## MnBSi (P2₁/m)
optPBE-vdW results
DOS near E_F (about ±0.2 eV): 0.202 states/eV per atom

## Fe₂SrBaO₆ (P4/mmm), spins parallel
WC results
net spin moment: 0.70 μB per atom

## C16H30Si2 (P-1), at 1 GPa
HSE06+D3(BJ) results
mean atomic volume: 8.3 Å^3/atom
lab value: C16H30Si2 (P-1) at ambient pressure: volume 9.78 Å³/atom (178 K, diffraction)

## Ag₃TeSe₃Br (R3m)
r²SCAN+D3(BJ) results
calculated band gap: 1.03 eV

## InCu₄Au (Cmmm), on the lattice of AuAg4In
r2SCAN results
average nearest-neighbor distance ⟨d_NN⟩: 2.690 Å
average distance from the Cu site to its 12 nearest neighbors: 2.887 Å

## Pd8TeS (P-4), +4.5% shear strain between [110] and [001]
TM results
DOS near E_F (about ±0.2 eV): 0.493 states/eV per atom

## KVSe2 (P63/mmc)
WC results
m_e*: 1.02 m_e

## Ge₉Sn (I4̄), +0.8% biaxial strain in the (001) plane
optPBE-vdW results
mean atomic volume: 25.5 Å^3/atom

## In₂O₃ (C2/m), at 10 GPa
PBEsol+D3(BJ) results
hole conductivity effective mass (directional harmonic mean): 1.188 m_e

## GaBi₂SbTe₆ (P1)
r²SCAN+rVV10 results
remark: doubtful
hole conductivity effective mass (directional harmonic mean): 0.239 m_e

## Ni8Zn5HgGe2 (Cmmm), +2.4% biaxial strain in the (001) plane, other dimensions held
r2SCAN results
average nearest-neighbor distance ⟨d_NN⟩: 2.517 Å
smallest first-neighbour distance of nickel: 2.482 Å
longest Ni–X distance (X = first-shell neighbor): 3.068 Å

## RbLiHgSe2 (I-4m2)
SevenNet-0 (machine-learned potential) results
enthalpy of formation: -0.87 eV per atom